DFT results

When unstrained Na2O (Fm-3m) is measured, the density is 2.395 g/cm³. According to DFT-PBEsol, Na2O (space group Fm-3m) (+1.6% biaxial strain in the (110) plane) has a density of 2.383 g/cm³, a mean distance to the nearest neighbour of 2.393 Å, a shortest distance from Na to its first shell of neighbours of 2.393 Å, a longest distance from Na to its first shell of neighbours of 2.430 Å and a strain normal to the (110) plane of -0.986 %. At the DFT-PBEsol level, Na2TaNO6 (space group R32) shows a density of 3.880 g/cm³, a mean distance to the nearest neighbour of 1.679 Å, a lattice constant a of 5.601 Å, a lattice constant c of 15.92 Å and a mean distance from the Ta site to its 3 nearest neighbours of 1.806 Å. According to DFT (LDA), Ta2Nb2AsN3 (space group C2) has a density of 11.28 g/cm³, a mean distance to the nearest neighbour of 2.248 Å, a lattice constant a of 4.253 Å, a lattice constant b of 10.79 Å, a lattice constant c of 4.270 Å and a β of the conventional cell of 92.35 °. At the rVV10 level, MoSSe (space group P3m1) shows a density of 5.816 g/cm³, a mean distance to the nearest neighbour of 2.495 Å, a lattice constant a of 3.295 Å, a lattice constant c of 6.286 Å and a mean distance from the Mo site to its 6 nearest neighbours of 2.521 Å. At the DFT (LDA) level, ZrTi3Si4 (space group Pmmm) shows a density of 4.919 g/cm³, a mean distance to the nearest neighbour of 2.606 Å, a lattice constant a of 3.641 Å, a lattice constant b of 4.241 Å, a lattice constant c of 7.588 Å and a mean distance from the Zr site to its 12 nearest neighbours of 2.787 Å. At the DFT-PBEsol level, TiSiC2 (space group P3m1) shows a density of 3.583 g/cm³, a mean distance to the nearest neighbour of 1.930 Å, a lattice constant a of 3.191 Å, a lattice constant c of 10.51 Å and a mean distance from the Ti site to its 4 nearest neighbours of 2.002 Å. At the DFT-PBE level, PdAg3Co2Sn2 (space group Pm) shows a density of 9.675 g/cm³, a mean distance to the nearest neighbour of 2.682 Å, a lattice constant a of 4.829 Å, a lattice constant b of 4.647 Å, a lattice constant c of 6.006 Å and a β of the conventional cell of 90.22 °. According to DFT-PBEsol, FeCoPdNi (space group Pmmm) has a density of 9.851 g/cm³, a mean distance to the nearest neighbour of 2.528 Å, a lattice constant a of 3.566 Å, a lattice constant b of 3.585 Å, a lattice constant c of 3.690 Å and a mean distance from the Pd site to its 12 nearest neighbours of 2.556 Å. According to DFT-PBEsol, BeCaO2 (space group I-42d) has a density of 3.346 g/cm³, a mean distance to the nearest neighbour of 1.827 Å, a lattice constant a of 5.020 Å, a lattice constant c of 6.387 Å and a mean distance from the Ca site to its 4 nearest neighbours of 2.298 Å. Measurements on Hg2Cd (I4/mmm) find a = 3.966, c = 8.607 Å (MoSi2 type). At the DFT-PBE level, Hg2Cd (space group I4/mmm) shows a density of 11.00 g/cm³, a mean distance to the nearest neighbour of 3.207 Å, a lattice constant a of 3.207 Å, a lattice constant c of 15.07 Å and a mean distance from the Hg site to its 12 nearest neighbours of 3.338 Å. At the DFT (LDA) level, In4SbN3 (space group P-43m) shows a density of 6.877 g/cm³, a mean distance to the nearest neighbour of 2.269 Å, a lattice constant a of 5.318 Å and a mean distance from the N site to its 4 nearest neighbours of 2.221 Å. As measured, MgO (halite structure, Fm-3m) has a density of 3.581 g/cm³ (calculated from X-ray cell). According to rev-vdW-DF2, MgO (space group P4/mmm) has a density of 2.082 g/cm³, a mean distance to the nearest neighbour of 1.992 Å, a lattice constant a of 2.818 Å, a lattice constant c of 4.049 Å and a mean distance from the Mg site to its 4 nearest neighbours of 1.992 Å. Experiment gives Co (Fm-3m) a density of 8.7 g/cm³ (β, 293 K) and a = 3.552 Å (fcc, 298 K, metastable phase). At the DFT-PBE level, Co (space group Fm-3m) (remark: doubtful) shows a density of 9.540 g/cm³, a mean distance to the nearest neighbour of 2.439 Å, a lattice constant a of 3.449 Å and a mean distance from the Co site to its 12 nearest neighbours of 2.439 Å. At the DFT-PBEsol level, Ca2OsH6 (space group Fm-3m) (-1% biaxial strain in the (110) plane) shows a density of 5.101 g/cm³, a mean distance to the nearest neighbour of 1.889 Å, a shortest distance from Ca to its first shell of neighbours of 2.502 Å, a longest distance from Ca to its first shell of neighbours of 2.542 Å and a strain normal to the (110) plane of 0.596 %. At the DFT-PBE level, Sn3Ge3Pb4 (space group Imm2) shows a density of 6.583 g/cm³, a mean distance to the nearest neighbour of 2.793 Å, a lattice constant a of 4.551 Å, a lattice constant b of 4.605 Å, a lattice constant c of 33.77 Å and a mean distance from the Pb site to its 4 nearest neighbours of 2.947 Å. According to DFT (r2SCAN), TiSi2O6 (space group C2/c) has a density of 3.164 g/cm³, a mean distance to the nearest neighbour of 1.645 Å, a lattice constant a of 9.616 Å, a lattice constant b of 8.735 Å, a lattice constant c of 5.317 Å and a β of the conventional cell of 109.9 °. At the DFT (r2SCAN) level, KAlZr2O6 (space group Fm-3m) shows a density of 4.082 g/cm³, a mean distance to the nearest neighbour of 2.232 Å, a lattice constant a of 8.246 Å and a shortest distance from Al to another atom of 2.915 Å. At the rev-vdW-DF2 level, GaVSi2 (space group R3m) shows a density of 4.943 g/cm³, a mean distance to the nearest neighbour of 2.543 Å, a lattice constant a of 2.954 Å, a lattice constant c of 23.58 Å and a mean distance from the Si site to its first shell of neighbours of 2.737 Å. At the DFT-PBE level, CaLiAs (space group P-62m) shows a density of 3.203 g/cm³, a mean distance to the nearest neighbour of 2.839 Å, a lattice constant a of 7.167 Å, a lattice constant c of 4.263 Å and a mean distance from the Li site to its 12 nearest neighbours of 3.077 Å. Measurements on Pt2MnGa (Fm-3m) find a = 6.16 Å (L21, 298 K). At the DFT-PBEsol level, Pt2MnGa (space group Fm-3m) shows a density of 14.82 g/cm³, a mean distance to the nearest neighbour of 2.656 Å, a lattice constant a of 6.134 Å and a mean distance from the Pt site to its 8 nearest neighbours of 2.656 Å. At the PBE+D3(BJ) level, GaAsS2Se2 (space group P2/m) shows a density of 5.086 g/cm³, a mean distance to the nearest neighbour of 2.487 Å, a lattice constant a of 5.312 Å, a lattice constant b of 3.566 Å, a lattice constant c of 6.373 Å and a β of the conventional cell of 97.43 °. At the DFT-PBE level, InGaO3 (space group R3c) shows a density of 6.733 g/cm³, a mean distance to the nearest neighbour of 1.998 Å, a lattice constant a of 5.324 Å, a lattice constant c of 14.02 Å and a mean distance from the Ga site to its 6 nearest neighbours of 2.053 Å. At the PBE+D3(BJ) level, Cd3Cu5O8 (space group Imm2) shows a density of 6.404 g/cm³, a mean distance to the nearest neighbour of 1.999 Å, a lattice constant a of 5.510 Å, a lattice constant b of 5.609 Å, a lattice constant c of 13.14 Å and a mean distance from the Cu site to its 4 nearest neighbours of 1.945 Å. At the DFT-PBE level, CaSnO2 (space group R3m) shows a density of 4.516 g/cm³, a mean distance to the nearest neighbour of 2.205 Å, a lattice constant a of 3.956 Å, a lattice constant c of 15.53 Å and a mean distance from the Ca site to its 3 nearest neighbours of 2.374 Å. According to DFT-PBEsol, CuAuTe2 (space group R-3m) has a density of 10.00 g/cm³, a mean distance to the nearest neighbour of 2.744 Å, a lattice constant a of 3.917 Å, a lattice constant c of 19.33 Å and a mean distance from the Au site to its 6 nearest neighbours of 2.848 Å. In the lab, IrTe2 (P-3m1) shows a density of 10.3 g/cm³ (X-ray density) and a = 3.93, c = 5.399 Å (300 K, synchrotron powder diffraction). According to rVV10, IrTe2 (space group P-3m1) has a density of 9.547 g/cm³, a mean distance to the nearest neighbour of 2.709 Å, a lattice constant a of 4.017 Å, a lattice constant c of 5.568 Å and a mean distance from the Ir site to its 6 nearest neighbours of 2.709 Å. According to rev-vdW-DF2, Sn4S3Se (space group Imm2) has a density of 5.445 g/cm³, a mean distance to the nearest neighbour of 2.638 Å, a lattice constant a of 4.133 Å, a lattice constant b of 8.289 Å, a lattice constant c of 11.57 Å and a mean distance from the Sn site to its 5 nearest neighbours of 2.878 Å. In experiments on CuAlO2 (P63/mmc), a = 2.863, c = 11.314 Å (delafossite, 2H). In experiments on CuAlO2 (rhombohedral, R-3m), the density is 5.104 g/cm³ (X-ray). At the DFT (LDA) level, 2H-CuAlO2 (space group P63/mmc) shows a density of 5.268 g/cm³, a mean distance to the nearest neighbour of 1.849 Å, a lattice constant a of 2.825 Å, a lattice constant c of 11.18 Å and a mean distance from the Al site to its 6 nearest neighbours of 1.893 Å. According to DFT-PBEsol, La8S (space group P-62m) has a density of 6.618 g/cm³, a mean distance to the nearest neighbour of 3.258 Å, a lattice constant a of 9.432 Å, a lattice constant c of 3.724 Å and a mean distance from the S site to its 6 nearest neighbours of 2.955 Å. At the DFT-PBE level, MgTlH3 (space group Pm-3m) (+3% biaxial strain in the (110) plane) shows a density of 5.571 g/cm³, a mean distance to the nearest neighbour of 2.203 Å, a shortest distance from Tl to its first shell of neighbours of 2.822 Å, a longest distance from Tl to its first shell of neighbours of 2.942 Å and a strain normal to the (110) plane of -1.187 %. According to DFT-PBE, NiMn (space group R-3m) has a density of 8.721 g/cm³, a mean distance to the nearest neighbour of 2.465 Å, a lattice constant a of 2.465 Å, a lattice constant c of 12.33 Å and a mean distance from the Mn site to its 12 nearest neighbours of 2.483 Å. At the DFT-PBEsol level, Co2GeSi (space group Pmn2_1) shows a density of 7.590 g/cm³, a mean distance to the nearest neighbour of 2.285 Å, a lattice constant a of 2.961 Å, a lattice constant b of 5.386 Å, a lattice constant c of 5.997 Å and a mean distance from the Co site to its 10 nearest neighbours of 2.516 Å.